Simulation summary

According to HSEsol, GaCdF5 (space group C2/c) has a calculated bandgap energy of 6.2 eV.
At the HSE06 level, Ga36AsN35 (space group Pm) shows a calculated bandgap energy of 0.0 eV.
According to r²SCAN+rVV10, Pd2MgSb (space group Fm-3m) has a calculated bandgap energy of 0.0 eV.
According to HSE06, Ga3BO6 (space group Pnma) has a calculated bandgap energy of 4.9 eV.
At the HSE06 level, Al17CuBa7Se32 (space group P1) shows a calculated bandgap energy of 2.8 eV.
According to HSE06, TaAgO3 (space group Pnn2) has a calculated bandgap energy of 2.8 eV.
According to HSE06, Pb4Ti2Ta2O13 (space group C2221) has a calculated bandgap energy of 2.7 eV.
According to r²SCAN, Si2ON2 (space group Pbcn) has a calculated bandgap energy of 5.7 eV.
According to r²SCAN, IrBH (space group P4/nmm) has a calculated bandgap energy of 0.0 eV.
At the HSE06 level, TcBi3Ag20OF31 (space group Cm) shows a calculated bandgap energy of 2.4 eV.
At the HSE06 level, BiLiO2 (space group Ibam) shows a calculated bandgap energy of 3.1 eV.
At the TASK level, Ga2Sc2MgO7 (space group Pm) shows a calculated bandgap energy of 4.9 eV.
In the lab, YN (Fm-3m) shows a band gap of 1.5 eV. According to r²SCANh, YN (space group P63/mmc) has a calculated bandgap energy of 1.7 eV.
At the HSE06 with spin-orbit coupling level, SnBaSb2 (space group I4/mcm) shows a calculated bandgap energy of 0.0 eV.
According to HSE06, La2SrTeO7 (space group Cmcm) has a calculated bandgap energy of 3.0 eV.
According to HSE06, Cs2Li4SrGe16Si8P24 (space group P4/m) has a calculated bandgap energy of 2.0 eV.
When WCa3O6 (P21/c) is measured, the band gap is 3.6 eV (powder, diffuse reflectance). According to HSE06, WCa3O6 (space group R-3) has a calculated bandgap energy of 4.9 eV.
At the r²SCAN+rVV10 level, RbCsSiTe3 (space group C2/m) shows a calculated bandgap energy of 1.2 eV.
At the HSE06 level, AcSCl (space group Pnma) shows a calculated bandgap energy of 4.1 eV.
At the HSE06 level, CuCa2O2Br (space group R-3m) shows a calculated bandgap energy of 4.2 eV.
According to HSE06, InTi2P3O12 (space group R-3c) has a calculated bandgap energy of 3.0 eV.
According to HSE06, VTa2Ba2KO9 (space group P-3m1) has a calculated bandgap energy of 2.2 eV.
At the HSE06 level, AlBe2CuTe3Se (space group P1) shows a calculated bandgap energy of 2.3 eV.
At the r²SCAN+rVV10 level, TiRaN2 (space group I-42d) shows a calculated bandgap energy of 2.1 eV.